At the r2SCAN+rVV10 level, MgLu2O4 [I4/mmm, no. 139] (lattice parameters set to MgLa2O4 values) shows an average electron effective mass of 0.32 mₑ.
At the DFT-PBEsol level, AlBN2 [Cm, no. 8] (uniaxial strain ∥ [010]: +4.5%) shows an average electron effective mass of 0.79 mₑ.
According to DFT-PBEsol, ordered In0.5Al0.5P [P3m1, no. 156] (uniaxial [1-100] strain of +3%, laterally clamped) has an average electron effective mass of 0.39 mₑ.
At the DFT-r2SCAN level, Y2ScGaN4 [R-3m, no. 166] (uniaxial strain ∥ [1-100]: -4.5%) (remark: doubtful) shows an average electron effective mass of 0.41 mₑ.
At the r2SCAN+D3(BJ) level, ordered In0.5Ga0.5P [P3m1, no. 156] shows an average electron effective mass of 0.19 mₑ. When In0.5Ga0.5P (alloy, F-43m) is measured, the electron mass is 0.092 m_e (film, optically detected cyclotron resonance).
According to DFT-PBE, Mg2SnSiN4 [C2, no. 5] (+3.6% biaxial strain in (001), no Poisson relaxation) has an average electron effective mass of 0.22 mₑ.
According to PBEsol+U, TaNbV2O10 [Pm, no. 6] has an average electron effective mass of 0.76 mₑ.
According to LDA (VWN), ordered Mg0.5Zn0.5O [P4/mmm, no. 123] (uniaxial [100] strain of +2%, laterally clamped) has an average electron effective mass of 0.25 mₑ.
At the SCAN level, InGa4P5 [R3m] (at 1.5 GPa) (remark: doubtful) shows an average electron effective mass of 0.21 mₑ.
According to rev-vdW-DF2, W2S3Te [P3m1] (+0.5% uniaxial strain along [1-100]) has an average electron effective mass of 0.44 mₑ.
According to PBE+D3(BJ), Rb5AgTe3 [P-62m] has an average electron effective mass of 0.25 mₑ.
At the SCAN level, CdMgZn2Se4 [P-42m, no. 111] (under biaxial strain of +0.8% in the (110) plane) shows an average electron effective mass of 0.13 mₑ.
At the DFT-PBEsol level, K5AgSe3 [P-62m, no. 189] shows an average electron effective mass of 0.26 mₑ.
At the DFT-PBE level, Ba2TiSnO6 [Pmm2, no. 25] (under biaxial strain of -2.4% in the (100) plane) shows an average electron effective mass of 0.37 mₑ.
At the AM05 level, Ba2CaTi3O9 [Cmmm, no. 65] (+2.4% [001]/[100] shear strain) (remark: doubtful: the result may have an error that comes from the set-up or the analysis) shows an average electron effective mass of 0.54 mₑ.
At the GFN1-xTB (tight binding) level, ordered Hf0.25Ti0.75O2 [P2/m, no. 10] (-1.5% biaxial strain in (001), no Poisson relaxation) shows an average electron effective mass of 1.34 mₑ.